At the GW (G0W0@PBE) level, cubic perovskite CsHgF3 shows a calculated band gap of 2.42 eV.
In the lab, BiTeCl (P63mc) shows a band gap of 0.77 eV (an absorption edge that doping may raise slightly, at 5 K, by infrared transmission, on thin flakes). According to LDA, bismuth telluride chloride [P63mc, No. 186] (+1.5% biaxial strain in the (0001) plane) has a calculated band gap of 0.95 eV.
According to LDA, YLuAl2O6 [P-3m1, No. 164] has a hole mass (harmonic mean over directions) of 1.218 m_e.
At the PBE level, Hf5SiN8 [I-4, No. 82] shows a hole mass (harmonic mean over directions) of 1.250 m_e.